{"compound": "S₃Se₅Ti₃Zr", "space_group": "#8", "system": "P = 8 GPa", "method": "r²SCAN+D3(BJ)", "unit-cell parameter a [angstrom]": 22.81, "b-axis lattice constant [angstrom]": 3.445, "cell length c [angstrom]": 5.959, "mass per unit volume [g/cm^3]": 5.330, "mean nearest-neighbour distance [angstrom]": 2.451, "shortest S–neighbor distance in the first coordination shell [angstrom]": 2.384}
{"compound": "VRh", "space_group": "Cmmm", "system": "-3% biaxial strain in the (001) plane", "method": "r²SCAN", "unit-cell parameter a [angstrom]": 5.566, "b-axis lattice constant [angstrom]": 6.500, "cell length c [angstrom]": 2.872, "mass per unit volume [g/cm^3]": 9.835, "mean nearest-neighbour distance [angstrom]": 2.440, "shortest Rh–neighbor distance in the first coordination shell [angstrom]": 2.595}
{"compound": "Sc2ZrTaN4", "space_group": "P2/m", "method": "r²SCAN", "unit-cell parameter a [angstrom]": 5.484, "b-axis lattice constant [angstrom]": 3.163, "cell length c [angstrom]": 5.523, "mass per unit volume [g/cm^3]": 7.678, "mean nearest-neighbour distance [angstrom]": 2.227, "conventional-cell β [deg]": 109.3}
{"compound": "Ga7N3As4", "space_group": "R3m", "method": "r²SCAN", "unit-cell parameter a [angstrom]": 3.670, "cell length c [angstrom]": 63.23, "mass per unit volume [g/cm^3]": 5.603, "mean nearest-neighbour distance [angstrom]": 2.155, "shortest N–neighbor distance in the first coordination shell [angstrom]": 1.926, "first-shell N bond distance (max.) [angstrom]": 2.187}
{"compound": "SSeSn", "space_group": "#186", "method": "r²SCAN+D3(BJ)", "unit-cell parameter a [angstrom]": 3.742, "cell length c [angstrom]": 12.22, "mass per unit volume [g/cm^3]": 5.149, "mean nearest-neighbour distance [angstrom]": 2.628, "shortest S–neighbor distance in the first coordination shell [angstrom]": 2.600, "first-shell S bond distance (max.) [angstrom]": 2.600}
{"compound": "Mo₂Ru₃W₃", "space_group": "#6", "system": "P = 5 GPa", "method": "r²SCAN", "unit-cell parameter a [angstrom]": 5.450, "b-axis lattice constant [angstrom]": 4.396, "cell length c [angstrom]": 5.457, "mass per unit volume [g/cm^3]": 14.60, "mean nearest-neighbour distance [angstrom]": 2.634, "shortest W–neighbor distance in the first coordination shell [angstrom]": 2.593}
{"compound": "BIn₄NP₄", "space_group": "#160", "system": "under uniaxial strain of -3.6% in the [0001] direction", "method": "r²SCAN", "unit-cell parameter a [angstrom]": 3.903, "cell length c [angstrom]": 46.45, "mass per unit volume [g/cm^3]": 4.941, "mean nearest-neighbour distance [angstrom]": 2.256, "shortest B–neighbor distance in the first coordination shell [angstrom]": 1.916, "first-shell B bond distance (max.) [angstrom]": 1.916}
{"compound": "MnNi₇", "space_group": "#225", "system": "P = 16 GPa", "method": "GGA-PBEsol", "unit-cell parameter a [angstrom]": 6.832, "mass per unit volume [g/cm^3]": 9.701, "mean nearest-neighbour distance [angstrom]": 2.416, "shortest Mn–neighbor distance in the first coordination shell [angstrom]": 2.416, "first-shell Mn bond distance (max.) [angstrom]": 2.416, "ΔV/V_0 [%]": -6.143}
{"compound": "La3Ru2Ge3", "space_group": "C2/m", "system": "+2% biaxial strain in the (010) plane", "method": "r²SCAN", "unit-cell parameter a [angstrom]": 16.64, "b-axis lattice constant [angstrom]": 4.468, "cell length c [angstrom]": 5.359, "mass per unit volume [g/cm^3]": 7.112, "mean nearest-neighbour distance [angstrom]": 2.728, "shortest Ge–neighbor distance in the first coordination shell [angstrom]": 2.398}
{"compound": "C4H4N8", "space_group": "P21/c", "measured": "a = 7.488, b = 5.266 Å (single crystal, 93 K, single-crystal X-ray diffraction, on the paper's own axes)", "method": "HSE06+D3", "unit-cell parameter a [angstrom]": 7.401, "b-axis lattice constant [angstrom]": 5.310, "cell length c [angstrom]": 9.367, "mass per unit volume [g/cm^3]": 1.624, "mean nearest-neighbour distance [angstrom]": 1.182, "conventional-cell β [deg]": 114.3}
{"compound": "Ba₃HfO₉Sc₂", "space_group": "#164", "system": "-1% biaxial strain parallel to (0001)", "method": "r²SCAN", "unit-cell parameter a [angstrom]": 5.851, "cell length c [angstrom]": 7.314, "mass per unit volume [g/cm^3]": 6.314, "mean nearest-neighbour distance [angstrom]": 2.243, "shortest Sc–neighbor distance in the first coordination shell [angstrom]": 2.090, "first-shell Sc bond distance (max.) [angstrom]": 2.099}
{"compound": "CoFeNiPd", "space_group": "#10", "system": "-0.5% biaxial strain parallel to (001)", "method": "GGA-PBEsol", "unit-cell parameter a [angstrom]": 4.324, "b-axis lattice constant [angstrom]": 2.598, "cell length c [angstrom]": 4.415, "mass per unit volume [g/cm^3]": 9.836, "mean nearest-neighbour distance [angstrom]": 2.522, "shortest Ni–neighbor distance in the first coordination shell [angstrom]": 2.522}
{"compound": "BMg₂N₃Zn", "space_group": "#194", "system": "-1.5% biaxial strain parallel to (0001)", "method": "HSE", "unit-cell parameter a [angstrom]": 3.402, "cell length c [angstrom]": 16.56, "mass per unit volume [g/cm^3]": 3.338, "mean nearest-neighbour distance [angstrom]": 1.729, "shortest Mg–neighbor distance in the first coordination shell [angstrom]": 2.087, "first-shell Mg bond distance (max.) [angstrom]": 2.103}
{"compound": "Se₆Ti₂Zr", "space_group": "#12", "method": "r²SCAN+D3(BJ)", "unit-cell parameter a [angstrom]": 16.23, "b-axis lattice constant [angstrom]": 3.631, "cell length c [angstrom]": 7.563, "mass per unit volume [g/cm^3]": 5.130, "mean nearest-neighbour distance [angstrom]": 2.565, "conventional-cell β [deg]": 106.3}
{"compound": "CoFe₂Mn", "space_group": "#123", "method": "GGA-PBEsol", "unit-cell parameter a [angstrom]": 2.768, "cell length c [angstrom]": 5.642, "mass per unit volume [g/cm^3]": 8.665, "mean nearest-neighbour distance [angstrom]": 2.411, "shortest Co–neighbor distance in the first coordination shell [angstrom]": 2.416, "first-shell Co bond distance (max.) [angstrom]": 2.416}
{"compound": "W₂Zr₃", "space_group": "#139", "system": "under uniaxial strain of -1.6% in the [001] direction", "method": "r²SCAN", "unit-cell parameter a [angstrom]": 3.405, "cell length c [angstrom]": 17.00, "mass per unit volume [g/cm^3]": 10.81, "mean nearest-neighbour distance [angstrom]": 2.853, "shortest W–neighbor distance in the first coordination shell [angstrom]": 2.827, "first-shell W bond distance (max.) [angstrom]": 2.956}
{"compound": "C₂H₅N₃O₃", "space_group": "#9", "system": "P = 1 GPa", "measured": "C2H5N3O3 (Cc): a = 9.397, b = 3.673, c = 12.751 Å (single crystal, 77 K, single-crystal X-ray diffraction, on the paper's own axes)", "method": "r²SCAN+D3(BJ)", "unit-cell parameter a [angstrom]": 9.346, "b-axis lattice constant [angstrom]": 3.451, "cell length c [angstrom]": 12.54, "mass per unit volume [g/cm^3]": 1.967, "mean nearest-neighbour distance [angstrom]": 1.087, "shortest O–neighbor distance in the first coordination shell [angstrom]": 1.021}
{"compound": "Ge₃Hf₂SiTa₆", "space_group": "#5", "method": "r²SCAN", "unit-cell parameter a [angstrom]": 8.936, "b-axis lattice constant [angstrom]": 8.838, "cell length c [angstrom]": 5.187, "mass per unit volume [g/cm^3]": 13.69, "mean nearest-neighbour distance [angstrom]": 2.641, "conventional-cell β [deg]": 90.04}
{"compound": "Al₅PSb₄", "space_group": "#82", "system": "P = 4.5 GPa", "method": "HSE", "unit-cell parameter a [angstrom]": 9.318, "cell length c [angstrom]": 5.898, "mass per unit volume [g/cm^3]": 4.235, "mean nearest-neighbour distance [angstrom]": 2.475, "shortest P–neighbor distance in the first coordination shell [angstrom]": 2.349, "first-shell P bond distance (max.) [angstrom]": 2.349}
{"compound": "Au2Al2S3Te", "space_group": "C2", "method": "HSE", "remark": "doubtful: two programs disagree under PBEsol", "unit-cell parameter a [angstrom]": 12.12, "mean distance between the gold site and the 4 closest atoms [angstrom]": 2.658}
{"compound": "FeMoTi₆", "space_group": "#139", "system": "under uniaxial strain of +2.25% in the [001] direction", "method": "r²SCAN", "unit-cell parameter a [angstrom]": 4.332, "cell length c [angstrom]": 13.63, "mass per unit volume [g/cm^3]": 5.702, "mean nearest-neighbour distance [angstrom]": 2.690, "shortest Mo–neighbor distance in the first coordination shell [angstrom]": 2.622, "first-shell Mo bond distance (max.) [angstrom]": 2.622}
{"compound": "BiCa₂GaS₅", "space_group": "#36", "system": "P = 6 GPa", "method": "r²SCAN", "unit-cell parameter a [angstrom]": 3.770, "b-axis lattice constant [angstrom]": 16.94, "cell length c [angstrom]": 11.71, "mass per unit volume [g/cm^3]": 4.610, "mean nearest-neighbour distance [angstrom]": 2.501, "mean distance between the gallium site and the 5 closest atoms [angstrom]": 2.489}
{"compound": "Au₂Bi₂In", "space_group": "#194", "system": "P = 8 GPa", "method": "r²SCAN", "unit-cell parameter a [angstrom]": 4.605, "cell length c [angstrom]": 13.14, "mass per unit volume [g/cm^3]": 12.75, "mean nearest-neighbour distance [angstrom]": 2.792, "shortest In–neighbor distance in the first coordination shell [angstrom]": 2.977, "first-shell In bond distance (max.) [angstrom]": 2.977}
{"compound": "O₄TaY", "space_group": "#36", "system": "under uniaxial strain of +3% in the [001] direction", "measured": "unstrained O4TaY (phase not stated): density = 7.5 g/cm³ (Nb-activated phosphor)", "method": "r²SCAN", "unit-cell parameter a [angstrom]": 3.831, "b-axis lattice constant [angstrom]": 14.97, "cell length c [angstrom]": 5.576, "mass per unit volume [g/cm^3]": 6.935, "mean nearest-neighbour distance [angstrom]": 2.004, "shortest Ta–neighbor distance in the first coordination shell [angstrom]": 1.874}
{"compound": "87R-CSi", "system": "+1.2% biaxial strain parallel to (112̄0)", "measured": "unstrained CSi (6H, P63mc): density = 3210 kg/m³ (300 K); unstrained CSi (84R, R3m): a = 3.073, c = 211.12 Å", "method": "HSE", "unit-cell parameter a [angstrom]": 3.098, "cell length c [angstrom]": 221.3, "mass per unit volume [g/cm^3]": 3.174, "mean nearest-neighbour distance [angstrom]": 1.889, "shortest C–neighbor distance in the first coordination shell [angstrom]": 1.888, "first-shell C bond distance (max.) [angstrom]": 1.910}
{"compound": "TiMo5Ge2", "space_group": "P-4m2", "system": "at 12 GPa", "method": "r²SCAN", "unit-cell parameter a [angstrom]": 4.888, "cell length c [angstrom]": 4.818, "mass per unit volume [g/cm^3]": 9.708, "mean nearest-neighbour distance [angstrom]": 2.492, "shortest Mo–neighbor distance in the first coordination shell [angstrom]": 2.409, "first-shell Mo bond distance (max.) [angstrom]": 2.993}
{"compound": "GaIY", "space_group": "#164", "measured": "a = 4.179, c = 11.434 Å (experimental cell quoted from ICSD 417149)", "method": "r²SCAN+D3(BJ)", "unit-cell parameter a [angstrom]": 4.155, "cell length c [angstrom]": 11.47, "mass per unit volume [g/cm^3]": 5.530, "mean nearest-neighbour distance [angstrom]": 2.847}
{"compound": "NbTe₄", "space_group": "#124", "system": "under uniaxial strain of +1.5% in the [001] direction", "measured": "unstrained NbTe4 (P4/mcc): a = 6.503, c = 6.833 Å (X-ray diffraction)", "method": "r²SCAN", "unit-cell parameter a [angstrom]": 6.581, "cell length c [angstrom]": 7.043, "mass per unit volume [g/cm^3]": 6.569, "mean nearest-neighbour distance [angstrom]": 2.907, "shortest Te–neighbor distance in the first coordination shell [angstrom]": 2.907, "first-shell Te bond distance (max.) [angstrom]": 2.968}
{"compound": "C10Br8N2", "space_group": "P21/c", "system": "at 2 GPa", "method": "r²SCAN+D3(BJ)", "unit-cell parameter a [angstrom]": 5.806, "b-axis lattice constant [angstrom]": 10.31, "cell length c [angstrom]": 12.22, "mass per unit volume [g/cm^3]": 3.576, "mean nearest-neighbour distance [angstrom]": 1.578, "shortest N–neighbor distance in the first coordination shell [angstrom]": 1.174}
{"compound": "BCCo₂Rh₂Y₄", "space_group": "#139", "system": "under uniaxial strain of -1.5% in the [001] direction", "method": "GGA-PBEsol", "unit-cell parameter a [angstrom]": 6.948, "cell length c [angstrom]": 7.087, "mass per unit volume [g/cm^3]": 6.816, "mean nearest-neighbour distance [angstrom]": 2.280, "shortest Co–neighbor distance in the first coordination shell [angstrom]": 1.747, "first-shell Co bond distance (max.) [angstrom]": 1.797}
{"compound": "C₂₄H₅₆BiI₉N₄", "space_group": "#2", "system": "under uniaxial strain of +1.5% in the [010] direction", "measured": "C24H56BiI9N4 (P-1): a = 8.535, b = 10.204, c = 14.076 Å (290 K, X-ray diffraction, on the paper's own axes)", "method": "HSE", "remark": "doubtful: the cell may not be fully relaxed", "unit-cell parameter a [angstrom]": 8.728, "cell length c [angstrom]": 14.44}
{"compound": "HfZr3P4", "space_group": "P-3m1", "method": "r²SCAN", "unit-cell parameter a [angstrom]": 3.696, "cell length c [angstrom]": 25.01, "mass per unit volume [g/cm^3]": 6.465, "mean nearest-neighbour distance [angstrom]": 2.610}